rhombohedral perovskite NbKO3, -2.25% biaxial strain in the (0001) plane, other dimensions held by GW (G0W0@PBE) => theoretical smallest valence-to-conduction band gap at the same k-point 3.889 eV
ZnMgO2 [P3m1, trigonal] by DFT (LDA) => theoretical smallest valence-to-conduction band gap at the same k-point 1.748 eV [measured: ZnMgO2 (alloy, P63mc): band gap 4.5 eV (film)]
AlBNP [P3m1], at 4 GPa by DFT-r2SCAN => theoretical smallest valence-to-conduction band gap at the same k-point 1.672 eV
HgCs2O2 [I4/mmm, tetragonal] by DFT (LDA) => theoretical smallest valence-to-conduction band gap at the same k-point 2.058 eV
KMgH3 [Pm-3m], -2.25% uniaxial strain along [111], other dimensions held by DFT-PBE => theoretical smallest valence-to-conduction band gap at the same k-point 4.740 eV
zinc-blende AlAs [F-43m, cubic] by HSE03 => theoretical smallest valence-to-conduction band gap at the same k-point 2.684 eV [measured: smallest direct gap 3.03 eV (zinc blende, 300 K)]
rock-salt LiH by DFT-PBE => theoretical smallest valence-to-conduction band gap at the same k-point 2.984 eV
LiNO3 [R-3c, rhombohedral], +2.4% biaxial strain in the (0001) plane by TASK => theoretical smallest valence-to-conduction band gap at the same k-point 4.397 eV
Nowotny–Juza ZnLiP, -2.25% uniaxial strain along [111], other dimensions held by GW (G0W0@PBE) => theoretical smallest valence-to-conduction band gap at the same k-point 2.435 eV
Al3AsSb2 [P3m1, trigonal], +3% uniaxial strain along [0001] by GW (G0W0@LDA) => theoretical smallest valence-to-conduction band gap at the same k-point 0.696 eV
HfPdPb [F-43m] by GW (G0W0@PBE) => theoretical smallest valence-to-conduction band gap at the same k-point 1.184 eV
CuAu-ordered AlGaAs2, +1.6% uniaxial strain along [001] by DFT-PBE => theoretical smallest valence-to-conduction band gap at the same k-point 0.998 eV
orthorhombic BaI2 [Pnma] by HSE06@PBE => theoretical smallest valence-to-conduction band gap at the same k-point 4.115 eV
TiSiC2 [R3m], -1% uniaxial strain along [1-100] by DFT-PBE => theoretical smallest valence-to-conduction band gap at the same k-point 1.378 eV
orthorhombic SiS2, +1.2% uniaxial strain along [100] by HSEsol => theoretical smallest valence-to-conduction band gap at the same k-point 4.084 eV
cubic GaN by DFT-HSE06 => theoretical smallest valence-to-conduction band gap at the same k-point 3.051 eV [measured: band gap 3.3 eV (zincblende, direct)]
rock-salt BaO [Fm-3m, cubic], at 1.5 GPa by GW (G0W0@PBEsol) => theoretical smallest valence-to-conduction band gap at the same k-point 3.147 eV [measured: BaO (NaCl type, Fm-3m) at ambient pressure: smallest direct gap 3.98 eV (single crystal, 2 K, direct gap at X point)]
Ba2NH [R-3m, rhombohedral], -1% biaxial strain in the (0001) plane by HSE06@PBE => theoretical smallest valence-to-conduction band gap at the same k-point 2.307 eV
GaAlSb2 [P-4m2], +1.2% biaxial strain in the (001) plane by DFT-r2SCAN => theoretical smallest valence-to-conduction band gap at the same k-point 0.689 eV
minrecordite ZnCaC2O6 by PBE0@PBE => theoretical smallest valence-to-conduction band gap at the same k-point 8.018 eV
ScBaGeH [P3m1, trigonal], on the lattice of BaAlGeH by DFT (LDA) => theoretical smallest valence-to-conduction band gap at the same k-point 1.106 eV
hexagonal LiO [P63/mmc], at 3 GPa by BLYP+D3(BJ) => theoretical smallest valence-to-conduction band gap at the same k-point 1.925 eV [measured: LiO (P63/mmc) at ambient pressure: optical gap 3.0 eV (powder, 295 K, UV/Vis diffuse reflectance)]
calcite-type InBO3 [R-3c] by PBE0 => theoretical smallest valence-to-conduction band gap at the same k-point 5.926 eV
AlScN2 [R3m, rhombohedral], +1% uniaxial strain along [1-100], other dimensions held by DFT-PBE => theoretical smallest valence-to-conduction band gap at the same k-point 3.173 eV
SnSi5 [I-4m2], +3% biaxial strain in the (001) plane by LAK => theoretical smallest valence-to-conduction band gap at the same k-point 0.626 eV
antifluorite Mg2Si by DFT-PBE => theoretical smallest valence-to-conduction band gap at the same k-point 1.828 eV [measured: smallest direct gap 2.17 eV]
B1 RbCl, at 1 GPa by GW (G0W0@LDA) => theoretical smallest valence-to-conduction band gap at the same k-point 7.979 eV [measured: RbCl (Fm-3m) at ambient pressure: band gap 8.29 eV]
LiF [Fm-3m, cubic], +2% biaxial strain in the (111) plane by DFT-PBEsol => theoretical smallest valence-to-conduction band gap at the same k-point 8.708 eV [measured: unstrained LiF (NaCl structure, Fm-3m): band gap 13.6 eV]
TlLiO2 [I4_1/amd, tetragonal] by DFT-r2SCAN => theoretical smallest valence-to-conduction band gap at the same k-point 1.716 eV
LiC [Immm] by GW (G0W0@PBE) => theoretical smallest valence-to-conduction band gap at the same k-point 5.596 eV
GaInN2 [P-4m2, tetragonal] by DFT-PBE => theoretical smallest valence-to-conduction band gap at the same k-point 0.187 eV [measured: In0.5Ga0.5N (alloy, wurtzite, P63mc): band gap 1.75 eV (film, 295 K, optical absorption)]
zinc-blende GaP, -1.2% biaxial strain in the (001) plane by PBE+D3(BJ) => theoretical smallest valence-to-conduction band gap at the same k-point 1.880 eV [measured: unstrained GaP (F-43m): smallest direct gap 2.74 eV (gap at the Γ point)]